First-principles data

Crystal, Space group, measured, Theory, Remark, Result
baddeleyite-type titanium dioxide, "P2₁/c, No. 14", "TiO2 (anatase, I41/amd): band gap = 3.14 eV (powder, single-beam photoacoustic spectroscopy)", hybrid DFT (HSE06), -, computed bandgap energy 3.8 eV
AmBrF, "P4/nmm, No. 129", -, DFT (r2SCAN), -, hole effective mass mh* in the (001) plane 28 m_e
KCa2(HPO4)(H2PO4)3·2H2O, P1, -, DFT (r2SCAN), -, nearest-neighbour H–O distance 0.97 Å; nearest-neighbour P–O distance 1.50 Å; nearest-neighbour Ca–O distance 2.30 Å; nearest-neighbour K–O distance 2.66 Å
NaPbTi2O6, C2/c, -, DFT (r2SCAN), -, formation enthalpy -2.5 eV/atom
NiV₂Ge, "P4/mmm, No. 123", -, DFT (r2SCAN), "With all its spins parallel, the crystal lies 58 meV per spin above this order in r2SCAN, which is far less than in the model. So its spins don't follow the model, and none of these values can be relied on", ΘCW -916 K
V3W4Mo4, C2/m, -, DFT (r2SCAN), -, elastic tensor component C46 -25.9 GPa
Pd₈Ba₂P, "Amm2, No. 38", -, DFT (r2SCAN), -, real relative permittivity (n² − k²) at 633 nm 0.25; imaginary part of the dielectric constant at a wavelength of 633 nm 19
NiN₈H₁₂O₆, "P-3c1, No. 165", -, r2SCAN+rVV10, -, mh* along c 22 m_e
Al₃Pt₁₂Mn, "P4/mmm, No. 123", -, DFT (r2SCAN), -, electronic density of states N(EF) with SO coupling 0.73 per eV per atom; spin-orbit-corrected cohesive energy E_coh 5.37 eV/atom
C₁₄H₁₉N₃O₃, "P-1, No. 2", -, r2SCAN+rVV10, -, me* 6.90 m_e
Bi₃Sn₃La₂, "Pmmm, No. 47", -, r2SCAN+rVV10, -, interband part of Im ε(ω) at a photon energy of 3 eV 14; interband part of Im ε(ω) at a photon energy of 5 eV 6.1
Y₂Te₃ (yttrium(III) telluride), "P-1, No. 2", -, r2SCAN+rVV10, -, average QTAIM atomic volume of Y 16.3 Å³; average QTAIM atomic volume of Te 47.3 Å³
ZnSe, P63mc, "ZnSe (F-43m): shear modulus = 28.9 GPa (polycrystal, ultrasonic pulse-echo overlap), Young's modulus = 69 GPa; ZnSe (cubic, F-43m): density = 5.26 g/cm³; ZnSe (zinc blende, F-43m): Poisson's ratio = 0.28; ZnSe (zincblende, F-43m): bulk modulus = 62 GPa (ultrasonic)", DFT (r2SCAN), -, modulus of elasticity in shear 30.0 GPa; tensile modulus 78.1 GPa; Poisson's ratio ν 0.30; density 5.27 g/cm³; bulk modulus −V(∂P/∂V) 65.2 GPa; Ranganathan–Ostoja-Starzewski anisotropy index 0.17
NiCo3F8, P1, -, r2SCAN+U, -, modulus of elasticity in shear 19.2 GPa; tensile modulus 53.4 GPa; Poisson's ratio ν 0.39; density 3.94 g/cm³; bulk modulus −V(∂P/∂V) 82.6 GPa; Ranganathan–Ostoja-Starzewski anisotropy index 3.9
Na₂K₂TeS, "P4mm, No. 99", -, r2SCAN+rVV10, -, nearest-neighbour Na–S distance 2.84 Å; nearest-neighbour Na–Te distance 3.06 Å; nearest-neighbour K–S distance 3.23 Å; nearest-neighbour K–Te distance 3.41 Å
CaN₂I₂, "C2/m, No. 12", -, r2SCAN+rVV10, -, NN N–N separation 1.09 Å; nearest-neighbour Ca–I distance 3.13 Å
SnNiCu₂O₄, "P2/m, No. 10", -, hybrid DFT (HSE06), -, largest absolute integrated magnetization in any Ni atomic sphere 1.71 μ_B
Pd₉Zr₅P₇, "Amm2, No. 38", -, DFT (r2SCAN), -, interband part of Im ε(ω) at a photon energy of 3 eV 14; interband part of Im ε(ω) at a photon energy of 5 eV 9.1
Ga₆La₂Sr, "P6/mmm, No. 191", -, DFT (r2SCAN), -, average net Bader charge per Sr atom 1.37 e; average net Bader charge per La atom 1.48 e; average net Bader charge per Ga atom -0.72 e
AuEuP, "P6₃/mmc, No. 194", -, DFT (r2SCAN), -, Eu-site Vzz -1.72 ×10²¹ V/m²; EFG asymmetry (Eu) 0.00; magnitude of CQ(Eu) 37.7 MHz; max. NQR freq. (Eu) 11.3 MHz; P-site Vzz -6.37 ×10²¹ V/m²; EFG asymmetry (P) 0.00
KAgCO3, Ibca, -, DFT (r2SCAN), -, m*_DOS (electrons) 2.4 m_e; effective conduction band density of states (300 K) 9e+19 cm^-3; energy separation between the two lowest conduction bands 0.40 eV; effective mass of a hole (m*h) 4.8 m_e; mh* (DOS) 8.5 m_e; effective DOS Nv (T = 300 K) 6.3e+20 cm^-3
PdNi₈Fe₂, "C2/m, No. 12", -, DFT (r2SCAN), -, elastic tensor component C46 -1.0 GPa
ReKRbH₉, "Pnma, No. 62", -, r2SCAN + spin-orbit coupling, -, SOC-corrected r2SCAN band gap 5.46 eV
Pt₆PdNi₈, "C2/m, No. 12", -, DFT (r2SCAN), -, electronic density of states N(EF) with SO coupling 0.99 per eV per atom